First-principles data

When Ti5W3 (Im-3m) is calculated with EAM (force field), the V/N is 17 Å^3/atom. We ran DFT-PBE on Cr3B4 (Immm) (+1% isotropic strain within the (001) plane) and found that its computed band gap is 0.0 eV. As measured, unstrained Cr3B4 (Immm) has a band gap of 0 eV (metallic, no gap). When a freestanding sheet of TaSnS2Se2 (isotropic in-plane strain of +0.8%) is calculated with DFT-PBE (remark: doubtful), the electron work function is 5.4 eV. When CoV2O5 (Cc) is calculated with DFT-r2SCAN, the largest local spin magnetic moment μ_spin is 2.600 Bohr magnetons. When PdIr3Ge2Si2 (Pm) is calculated with DFT-PBE, the V/N is 15 Å^3/atom. We ran PET-OMat-S (machine-learned potential) on CdCu3O4 (Pm-3m) and found that its V/N is 11 Å^3/atom. When wurtzite aluminum antimonide (P63mc) (+2% isotropic strain within the (10-10) plane) is calculated with DFT-PBEsol, the V/N is 30 Å^3/atom. Experimentally, unstrained AlSb (F-43m) has a volume of 28.86 Å³/atom (diffraction). When Cs2InScH6 (Fm-3m) (with the lattice vectors of Cs2InAlH6) is calculated with DFT-PBEsol, the average electron effective mass is 0.67 m₀. When Ti2CdPb (Pmmm) (-1.5% biaxial strain in the (001) plane) is calculated with PET-OMAD-S (machine-learned potential), the lowest q = 0 optical phonon frequency ν_opt (minus sign if imaginary) is 76.71 cm^-1. When Nb2V2CN3 (Imm2) (uniaxial strain ∥ [001]: -1.5%) is calculated with DFT-r2SCAN, the largest Nb–ligand distance in the first coordination shell is 2.203 Å and the avg. transverse strain εT is 0.361 %. We ran DFT-PBEsol on TiZrGe (Cmcm) and found that its V/N is 18 Å^3/atom. We ran PET-OMat-S+D3(BJ) (machine-learned potential) on ScInAlN3 (Imm2) (-0.5% uniaxial strain along [100]) and found that its V/N is 11 Å^3/atom. We ran PBE+D3(BJ) on ordered In0.25Ga0.75Se0.75S0.25 (P3m1) (shear strain of +1.5% between the [11-20] and [0001] directions) and found that its average electron effective mass is 0.12 m₀. When ordered LiIn0.5Ga0.5O2 (C2/m) is calculated with MACE-MPA-0 (machine-learned potential), the bulk modulus B is 97 GPa. We ran DFT-PBE on Na3As-type Rb3As (P63/mmc) (+2% biaxial strain in the (0001) plane) and found that its strain perpendicular to the (0001) plane is -0.604 %. When ordered In0.75Al0.25P (R3m) (with the lattice vectors of In3AlAs4) is calculated with SCAN, the computed band gap is 0.8 eV. Experimentally, In0.75Al0.25P (alloy, P63mc) has a band gap of 2.05 eV (nanostructure, 300 K, cathodoluminescence). When NiZnSn8 (C222) (+1.5% isotropic strain within the (100) plane) is calculated with DFT-PBE, the density of states N(E) averaged over approximately EF ± 0.2 eV is 0.492 states/eV per atom, the E(ε) − E(0) is 2.867 meV per atom and the avg. in-plane stress (+ = tension) is 1.246 GPa. When tungsten mononitride (WN) (P63mc) (input structure in space group P63mc) is calculated with DFT-PBEsol, the a is 5.667 Å, the c lattice constant is 5.729 Å, the volumetric mass density is 16.50 g/cm^3, the mean nearest-neighbor separation is 2.152 Å and the minimum W–neighbor distance d_min is 2.145 Å. Measurements on WN (hexagonal, P-6m2) find a density of 15940 kg/m³. When rocksalt tin telluride (+0.75% isotropic strain within the (0001) plane) is calculated with DFT-PBE, the V/N is 33 Å^3/atom. Measurements on unstrained SnTe (Fm-3m) find a volume of 31.11 Å³/atom (diffraction). When TaTiCN (R3m) is calculated with SevenNet-l3i5 (machine-learned potential), the E_form is -1.1 eV/atom. When SnZnO2 (P4mm) is calculated with DFT (LDA) (remark: doubtful: it includes the strain energy of another functional's geometry), the E_form is -1.4 eV/atom. We ran DFT-PBE on HoPr3FeAl (F-43m) and found that its E_form is -0.1 eV/atom. We ran DFT-PBE on ordered Ge0.25Si0.75 (P-4m2) (-1% isotropic strain within the (100) plane) (remark: without LO-TO splitting) and found that its highest Γ-point phonon frequency is 490 cm^-1. Experimentally, Ge0.25Si0.75 (diamond-type random alloy, Fd-3m) has a highest zone-centre phonon of 502 cm⁻¹ (film, 300 K, Raman scattering). We ran GFN1-xTB (tight binding) on ordered MoSSe0.75Te0.25 (P3m1) (remark: doubtful: it relaxed to a cell whose proportions differ from the given one's by over 8%) and found that its computed band gap is 0.2 eV. When ordered Ge0.75Si0.25 (Cm) is calculated with DFT-PBE, the polycrystalline shear modulus in the Voigt-Reuss-Hill approximation is 50.92 GPa, the E_Hill is 121.7 GPa, the ν (Hill average) is 0.195, the empirically estimated Vickers hardness is 7.688 GPa and the longitudinal acoustic velocity (polycrystalline average) is 5.489 km/s. When ordered GaTe0.5Se0.5 (P-3m1) is calculated with MACE-MPA-0+D3(BJ) (machine-learned potential), the lowest q = 0 optical phonon frequency ν_opt (minus sign if imaginary) is 22.77 cm^-1. We ran DFT-r2SCAN on ordered Hf1.5Ti0.5AlC (P3m1) and found that its a is 3.216 Å, its c lattice constant is 14.17 Å, its volumetric mass density is 8.652 g/cm^3, its mean nearest-neighbor separation is 2.398 Å, its shortest bond length from Hf to its first coordination sphere is 2.241 Å and its largest Hf–ligand distance in the first coordination shell is 2.249 Å. When PbGeSSe (Pmn21) (shear strain of +1.5% between the [001] and [100] directions) is calculated with GLLB-SC, the average electron effective mass is 0.19 m₀. When ordered MoS0.25Se1.25Te0.5 (Pm) (uniaxial strain ∥ [010]: -1.5%) is calculated with PBE+D3(BJ), the directionally averaged hole effective mass (harmonic mean) is 1.271 m₀, the E(ε) − E(0) is 2.635 meV per atom and the applied uniaxial stress (σ > 0 for tension) is -2.671 GPa. When ordered SnS1.75Se0.25 (R3m) is calculated with RPBE (remark: doubtful: it includes the strain energy of another functional's geometry), the E_form is -0.3 eV/atom. We ran PBE+D3(BJ) on antimony sulfoiodide (SbSI) (Pnma) (+2.25% [001] uniaxial strain, lateral dimensions fixed) (remark: doubtful) and found that its directionally averaged hole effective mass (harmonic mean) is 0.580 m₀. We ran r2SCAN+D3(BJ) on ordered W0.5Mo0.5SSe (P-6m2) and found that its V/N is 19 Å^3/atom.